Task: estimate the M06-HF result for NaRhTe₂ [No. 166].
Answer: computed energy gap 4.98 eV

Task: estimate the hybrid DFT (HSE06) result for BaAu₂GaGe [No. 119].
Answer: computed energy gap 0.00 eV

Q: What does DFT (r2SCAN) give for ordered Sn₂.₅Ge₀.₅C₂ [No. 44]?
A: The computed energy gap is 0.00 eV.

Q: What does hybrid DFT (HSE06) give for Ga2AlN3 [P3m1] (+1.5% uniaxial strain along [0001])?
A: The computed energy gap is 3.50 eV.
As measured, Ga2AlN3 (alloy, P63mc) has a band gap of 4.09 eV (film, photoluminescence peak).

Q: What does GAM give for Ba₂AlO₃Br [No. 129]?
A: The computed energy gap is 3.11 eV.

Q: What does DFT-PBEsol give for NbMo₃ [No. 123]?
A: The computed energy gap is 0.00 eV.

Task: estimate the B3PW91 result for MgCaO₂ [No. 59] (lattice fixed to that of MgCdO₂).
Answer: computed energy gap 6.38 eV

Q: What does DFT-PBEsol give for ScTaO₄ [No. 141]?
A: The computed energy gap is 3.91 eV.

Task: estimate the WC result for AgIr₇ [No. 123] (ε_biax = -0.5% in the (110) plane).
Answer: computed energy gap 0.00 eV

Task: estimate the hybrid DFT (HSE06) result for Li₅NBr₂ [No. 71] (under 8 GPa).
Answer: computed energy gap 3.45 eV

Q: What does DFT (LDA) give for YSi₂NbO₈ [No. 119]?
A: The computed energy gap is 2.71 eV.

Task: estimate the DD-RSH-CAM+SOC result for Rb₂YbCl₄ [No. 139].
Answer: computed energy gap 6.62 eV

Task: estimate the DFT (r2SCAN) result for MgCd₃HgTe₅ [No. 160].
Answer: computed energy gap 0.73 eV

Q: What does hybrid DFT (HSE06) give for Cd₂ZnSeTe₂ [No. 119] (shear strain of +1.2% between the [001] and [100] directions)?
A: The computed energy gap is 1.47 eV.

Q: What does DFT-PBEsol give for TaNiSi [No. 216] (under 15 GPa)?
A: The computed energy gap is 0.00 eV.

Task: estimate the hybrid DFT (HSE06) result for VTa [No. 129].
Answer: computed energy gap 0.00 eV

Task: estimate the GW (G₀W₀@HSE06) result for Sc₂AlN₃ [No. 164].
Answer: computed energy gap 1.68 eV

Q: What does MS2 give for ScLaCuGa [No. 216]?
A: The computed energy gap is 0.00 eV.

Task: estimate the DD-PBE0+SOC result for CaSc2HfO6 [R-3].
Answer: computed energy gap 7.24 eV

Q: What does hybrid DFT (HSE06) give for ScSnSbTe4 [R3m] (-2% uniaxial strain along [0001])?
A: The computed energy gap is 0.55 eV.

Q: What does rev-vdW-DF2 give for Sn8SSe3Te4 [R-3m] (on the lattice of Pb8SSe3Te4) (remark: doubtful: the gap is so narrow that the bands may be crossed or inverted)?
A: The computed energy gap is 0.03 eV.

Task: estimate the hybrid DFT (HSE06) result for Ruddlesden-Popper Ba2ZrO4 [I4/mmm] (-1% uniaxial strain along [100]).
Answer: computed energy gap 4.62 eV

Q: What does DD-PBE0 give for CaAg₂SiSTe₃ [No. 8]?
A: The computed energy gap is 1.93 eV.

Task: estimate the hybrid DFT (HSE06) result for ordered Hf₀.₂Ti₀.₈S₂ [No. 12] (+1.6% biaxial strain in (001), no Poisson relaxation).
Answer: computed energy gap 0.98 eV